| formula | space group | case | method | volume [Å³/atom] | experiment |
|---|---|---|---|---|---|
| IrRhCdPb | F-43m | - | DFT-LDA | 16.8 | - |
| D022 WNi3 | - | - | rev-vdW-DF2 | 11.7 | - |
| MgY2B6 | P6/mmm | - | MS-B86bl | 11.5 | - |
| Co2PtNiAlSi | I212121 | - | PET-OMat-S (machine-learned potential) | 13.7 | - |
| CaLaZnSbO6 | Cm | - | HISS+SOC | 12.3 | - |
| Cs3NaS | Pm-3m | - | SOGGA | 61.0 | - |
| Sn2ZrS3Te3 | P3m1 | - | r2SCAN+rVV10 | 27.5 | - |
| PbSi4C | Imm2 | -1.2% uniaxial strain along [010] | r2SCAN meta-GGA | 19.1 | - |
| ScSb3S6 | R-3 | - | r2SCAN meta-GGA | 26.4 | - |
| MgZn2SSe2 | I-4m2 | (100)-plane biaxial strain: +1% | r2SCAN meta-GGA | 23.0 | - |
| L12 TaRh3 | - | uniaxial [001] strain of +2.4% | r2SCAN meta-GGA | 14.6 | unstrained TaRh3 (Pm-3m): volume = 14.38 Å³/atom (diffraction) |
| Au | Im-3m | - | AM05 | 17.0 | Au (Fm-3m): volume = 16.96 Å³/atom (diffraction) |
| Sc2HfTe4 | Cmmm | - | r2SCAN-L | 28.0 | - |
| rutile SnO2 | P42/mnm | - | r2SCAN meta-GGA | 12.1 | volume = 11.92 Å³/atom (diffraction) |
| CaIrNiSi2 | I-4m2 | - | vdW-DF3-opt2 | 15.9 | - |
| Ge3S2BrCl | Cm | - | DFT-LDA | 22.6 | - |
| ScInAlN3 | P3m1 | +2% biaxial strain in the (0001) plane | PET-OMat-S (machine-learned potential) | 11.3 | - |
| AlRhF6 | R-3 | - | DFT (PBEsol) | 11.2 | - |
| BaLu3 | P4/mmm | - | r2SCAN meta-GGA | 34.8 | - |
| TaMoCN | R3m | - | optB88-vdW | 10.9 | - |
| YCO3F | P-62m | - | r2SCAN+D3(BJ)-ATM | 10.7 | - |
| Sc2SeS2 | Pm | - | r2SCAN+D3(BJ)-ATM | 22.5 | - |
| GaInNAs | Pmn2_1 | (001)-plane biaxial strain: -2% | DFT (PBEsol) | 18.3 | - |
| zinc tin antimonide | I-42d | (110)-plane biaxial strain: -0.75% | DFT (PBEsol) | 30.7 | - |